Computed values

According to DFT (r2SCAN), KMnTe$_{2}$ (I$\bar{4}$m2) has a volume of 33.6 Å³ per atom.
According to hybrid DFT (HSE06), the (010) Ag$_{2}$AsS$_{3}$ surface (Imm2) (22.8 Å thick film) has a density of states within about 0.2 eV of the Fermi level of 0.109 states/eV per atom.
According to DFT (r2SCAN), neutral interstitial boron (B$_{i}$) in ZrMn$_{2}$B$_{2}$ (I4/mmm) (25-atom supercell, referenced to the pure elements) has a formation energy of 1.53 eV.
At the DFT (r2SCAN) level, substitutional cobalt on the niobium site (Co$_{Nb}$) in NbO (Pm$\bar{3}$m) (substituted fraction x = 1/12) shows a lattice constant a of 4.197 Å, a mean distance from the doped site to its 4 nearest neighbours of 2.114 Å and a change in volume per atom of -1.440 %.
According to DFT (r2SCAN), Nb3Ni (Pm-3n) has a Poisson's ratio (Hill average) of 0.308, a longitudinal speed of sound in a polycrystal of 5.944 km/s, a transverse speed of sound in a polycrystal of 3.132 km/s and an elastic Debye temperature of 411.3 K.
According to DFT (r2SCAN), Co$_{4}$Pt$_{4}$Ni (I4/mmm) (remark: doubtful: it includes the strain energy of another functional's geometry) has a formation energy of -0.08 eV per atom.
At the WC level, AuAl (I4/mcm) shows a density of states within about 0.4 eV of the Fermi level of 0.262 states/eV per atom.
At the DFT (PBEsol) level, the (11$\bar{2}$0) PtNi$_{2}$Cu$_{3}$ surface (P$\bar{6}$m2) (5.2 Å thick film) (remark: doubtful) shows a magnetic moment of 0.16 μB per atom.
At the hybrid DFT (HSE06) level, the (10$\bar{1}$0) HfMo$_{2}$N$_{3}$ surface (P6$_{3}$22) (13.0 Å thick film) (remark: doubtful: the differences between the cells may be largely numerical noise or rounding) shows a work function of 3.24 eV.
According to SevenNet-0 (machine-learned potential), the (11$\bar{2}$0) SrCaCu$_{2}$As$_{2}$ surface (P$\bar{3}$m1) (8.3 Å thick film) has a surface energy of 0.72 J/m².
In the lab, bulk CaMoO4 (tetragonal scheelite, I41/a) shows a band gap of 4.5 eV (single crystal, optical absorption). According to hybrid DFT (HSE06), the (001) scheelite-type CaMoO$_{4}$ surface (I4$_{1}$/a) (5.7 Å thick film) has a theoretical band gap of 5.12 eV.
At the DFT (PBEsol) level, Cs$_{2}$BaCd$_{2}$O$_{4}$ (C2/m) shows a formation energy of -1.48 eV per atom.